Calculations on the Ga₄PAs₃(11-20) surface [R3m, #160] (6.0-Å-thick slab) with DFT (PBE) yield a calculated lowest direct bandgap of 0.682 eV. Experiment gives Ga4PAs3 (alloy, F-43m) a band gap of 1.72 eV (film, photoluminescence).
With DFT (r2SCAN), we obtain for the GaAlPSb(11-20) surface [R3m, #160] (6.3-Å-thick slab) a calculated lowest direct bandgap of 0.458 eV.
Calculations on Al2PSb [P3m1] with DFT (PBEsol) yield a calculated lowest direct bandgap of 0.271 eV.
With PBEsol+D3, we obtain for MgZn3S2Se2 [P3m1] a calculated lowest direct bandgap of 1.547 eV.
With hybrid DFT (HSE06), we obtain for the rock salt PbSe(110) surface (8.8-Å-thick slab) a calculated lowest direct bandgap of 1.792 eV. When bulk PbSe (rocksalt, Fm-3m) is measured, the smallest direct gap is 0.29 eV (300 K).
Calculations on the CuPt-ordered Ga₂PAs(11-20) surface [R3m, #160] (6.0-Å-thick slab) with PBE+D3(BJ)+SOC yield a calculated lowest direct bandgap of 0.656 eV. Experimentally, GaP0.5As0.5 (alloy, F-43m) has a smallest direct gap of 2.04 eV (polycrystal, 1e+17 carriers per cm³, 300 K, electroreflectance).
Calculations on the Li₂ScBiS₄(010) surface [C2/m, #12] (5.7-Å-thick slab) with DFT (PBEsol) yield a calculated lowest direct bandgap of 0.727 eV.
Calculations on the α-quartz GeO₂(0001) surface [P3₂21, #154] (19.0-Å-thick slab) with HSE06@PBE yield a calculated lowest direct bandgap of 5.409 eV. Experiment gives bulk GeO2 (hexagonal, quartz type, P3121) a band gap of 6.6 eV.
Calculations on Cd2ZnSe3 [I-4m2] with HSE06@PBE yield a calculated lowest direct bandgap of 1.452 eV. In the lab, Cd2ZnSe3 (alloy, P63mc) shows a band gap of 1.99 eV (295 K, photoluminescence).
With HSE06@PBE, we obtain for the (10-10) surface of wurtzite AlN [P63mc] (16.2 Å film) a calculated lowest direct bandgap of 4.118 eV. Experiment gives bulk AlN (hexagonal, P63mc) a band gap of 6.28 eV (0 K).
Calculations on RbBSe3 [P21/c] with HSE06@PBE yield a calculated lowest direct bandgap of 2.550 eV.
With DFT (LDA), we obtain for LiInO₂ [R-3m, #166] a calculated lowest direct bandgap of 2.475 eV.
Calculations on the MgZnSe₂(11-20) surface [R3m, #160] (4.1-Å-thick slab) with HSE06@PBE yield a calculated lowest direct bandgap of 3.644 eV.
Calculations on a sheet of WMoSe₄ [Pmma, #51] (2L) with DFT (LDA) yield a calculated lowest direct bandgap of 1.419 eV. Measurements on bulk WMoSe4 (alloy, P63/mmc) find a smallest direct gap of 1.56 eV (optical absorption at room temperature).
Calculations on the (110) surface of 3C-SiC [F-43m] (15.5 Å film, hydrogen-capped) with DFT (r2SCAN) yield a calculated lowest direct bandgap of 2.097 eV. Measurements on bulk SiC (cubic, F-43m) find a smallest direct gap of 6.0 eV (300 K).
Calculations on the Mg₂SnO₄(100) surface [Pbam, #55] (13.0-Å-thick slab) with DFT (PBE) yield a calculated lowest direct bandgap of 1.819 eV.
Calculations on Zn₃O₂S [Imm2, #44] with PBE+D3+U yield a calculated lowest direct bandgap of 0.787 eV.
With HSE06@PBE, we obtain for HfZrO₄ [P2₁/m, #11] a calculated lowest direct bandgap of 6.327 eV.
Calculations on a sheet of litharge (PbO) (3L) with HSE06@PBE yield a calculated lowest direct bandgap of 3.020 eV. Measurements on bulk PbO (P4/nmm) find a smallest direct gap of 2.84 eV (300 K, optical absorption).
Calculations on a sheet of HfZrS₄ [C2/m, #12] (1-layer slab) with HSE06@PBE yield a calculated lowest direct bandgap of 2.095 eV.
Calculations on CdZn₄Se₅ [R3m, #160] with DFT (PBEsol) yield a calculated lowest direct bandgap of 0.794 eV. In the lab, Cd0.2Zn0.8Se (alloy, zincblende, F-43m) shows a band gap of 2.37 eV (film, 300 K, spectroscopic ellipsometry).
With PW91, we obtain for the (100) surface of BiTaTe4 [Pmn21] (5.8 Å film) a calculated lowest direct bandgap of 0.465 eV.
With HSEsol, we obtain for the (11-20) surface of Al2CO [R3m] (9.7 Å film) a calculated lowest direct bandgap of 0.903 eV.
Calculations on α-SnSe [Pnma] with hybrid DFT (HSE06) yield a calculated lowest direct bandgap of 1.208 eV. As measured, it has a smallest direct gap of 1.2 eV (orthorhombic, 300 K).